DFT results

[PBEsol+DMFT] Ru3W [Pm-3m]: theoretical energy band gap = 0.00 eV
[SG4] Ba3SrGe2S8 [Pm], on the lattice of Ba3SrGe2Se8: theoretical energy band gap = 2.45 eV
[PBE0] Rb2LiAlH6 [P-3m1]: theoretical energy band gap = 4.27 eV
[hybrid DFT (HSE06)] CuPt-ordered In0.5Al0.5P [R3m], 3 GPa: theoretical energy band gap = 1.98 eV [experiment: In0.5Al0.5P (alloy, F-43m): smallest direct gap 2.69 eV (film, 5 K)]
[hybrid DFT (HSE06)] AgKGeCl6 [F-43m]: theoretical energy band gap = 3.21 eV
[DFT (PBEsol)] Sr4SbTe2Cl [I4/mmm], +2.4% biaxial strain in the (100) plane: theoretical energy band gap = 1.08 eV
[SCAN+rVV10] AlGeP [P3m1]: theoretical energy band gap = 0.91 eV
[DFT (PBEsol)] BiBa2SbO2Te3 [Cm]: theoretical energy band gap = 0.95 eV
[DFT (r2SCAN)] VWCN [Pm]: theoretical energy band gap = 0.00 eV
[hybrid DFT (HSE06)] Y4SbS3 [Cmmm]: theoretical energy band gap = 0.00 eV
[hybrid DFT (HSE06)] IrNaSe2 [P-3m1]: theoretical energy band gap = 1.80 eV
[hybrid DFT (HSE06)] AlZnAsSe [R3m]: theoretical energy band gap = 2.43 eV
[PBE0] CaLi2Si [F-43m]: theoretical energy band gap = 1.20 eV
[hybrid DFT (HSE06)] Mg3Pt3Ge [R-3m], on the lattice of Mg3Rh3Ge: theoretical energy band gap = 0.00 eV
[hybrid DFT (HSE06)] SnCdS2 [C2/m]: theoretical energy band gap = 0.35 eV
[hybrid DFT (HSE06)] Rb2PdSe2 [Immm]: theoretical energy band gap = 1.82 eV